First-principles data

As measured, unstrained SnS2 (P-3m1) has a highest zone-centre phonon of 339 cm⁻¹ (single crystal, room-temperature far-infrared reflectivity).
Task: estimate the HSE06+D3 result for 4H-tin disulfide (shear strain of +0.75% between the [1-100] and [11-20] directions) (remark: without LO-TO splitting).
Answer: highest optical phonon frequency at Γ 371 cm-1

Task: estimate the r²SCAN result for CGe6Si (space group P3m1) (under biaxial strain of -1.5% in the (0001) plane).
Answer: out-of-plane strain ε⊥ for the (0001) orientation 0.492 %

Q: What does HSE give for In3Al2Sb2As3 (space group R3m) (+1% uniaxial strain along [1-100])?
A: The cell volume per atom is 28.9 Å^3/atom.

When unstrained CaWO4 (I41/a) is measured, the electronic permittivity is 3.5 (single crystal, along c). When unstrained CaWO4 (scheelite, I41/a) is measured, the refractive index is 1.918 (at 589 nm) and the size of the birefringence is 0.016 (at 589 nm, natural).
Task: estimate the r2SCAN+D3(BJ) result for CaWO4 (space group I41/a) (-1% uniaxial strain along [001]).
Answer: mean electronic dielectric constant ε∞ 3.623, n∞ (orientational average) 1.903 and birefringence (ne − no) 0.010

Task: estimate the vdW-DF2 result for Al4NP2As (space group Pmm2).
Answer: computed Eg^dir 1.070 eV

Task: estimate the PET-OMat-S (machine-learned potential) result for NiSnSb (space group R-3m).
Answer: formation energy from the elements -0.11 eV atom⁻¹

Task: estimate the rev-vdW-DF2 result for CdI2-type hafnium disulfide (shear strain of +1.2% between the [1-100] and [11-20] directions).
Answer: elastic strain energy 0.568 meV atom⁻¹ and τ_shear 0.698 GPa

Task: estimate the r²SCAN result for AlCaPt (space group P4/nmm).
Answer: average DOS within approximately ±0.2 eV of the Fermi level 0.499 states/eV per atom, free-carrier plasma energy averaged over all directions 5.321 eV, ab-plane unscreened plasma frequency 6.212 eV, free-carrier plasma energy in the c direction 2.787 eV, ρ × λ (directional average) 11.91 10⁻¹⁶ Ω m² and (ρλ)_ab 8.874 10⁻¹⁶ Ω m²

Task: estimate the r²SCAN result for Cl2HK (space group I4/mcm) (with the lattice vectors of KHBr2) (remark: without LO-TO splitting).
Answer: highest optical phonon frequency at Γ 849 cm-1

In the lab, unstrained BeO (P63mc) shows a refractive index of 1.73. In the lab, unstrained BeO (wurtzite, P63mc) shows an electronic permittivity of 2.95.
Task: estimate the GGA-PBEsol result for wurtzite beryllium oxide (space group P63mc) (shear strain of +2.25% between the [1-100] and [11-20] directions).
Answer: softest optical mode frequency at q = 0 (negative if unstable) 320.2 cm-1, mean electronic dielectric constant ε∞ 3.125 and n∞ (orientational average) 1.768

Task: estimate the GGA-PBEsol result for MgRh2Ta (space group I4/mmm).
Answer: θD from elastic constants 357.0 K

Task: estimate the DFT-LDA result for Mg2S2Se3TeZn4 (space group P1).
Answer: formation energy from the elements -0.87 eV atom⁻¹

Task: estimate the HSE result for Ba4GeO8Si (space group Pmn21) (at a pressure of 8 GPa).
Answer: first-shell Ge bond distance (max.) 1.749 Å and relative change in volume ΔV/V0 -8.768 %

Task: estimate the GGA-PBEsol result for CaS2Sn (space group P4/mmm) (under biaxial strain of -3% in the (001) plane).
Answer: elastic strain energy 23.64 meV atom⁻¹ and average in-plane normal stress (+ tensile, − compressive) -5.798 GPa

Task: estimate the PET-OMAD-S (machine-learned potential) result for Cs4Cu4Te3Se (space group Cm) (-4.5% uniaxial strain along [100]).
Answer: cell volume per atom 38.4 Å^3/atom

Task: estimate the r2SCAN-L result for CInZr3 (space group Pm-3m).
Answer: cell volume per atom 19.1 Å^3/atom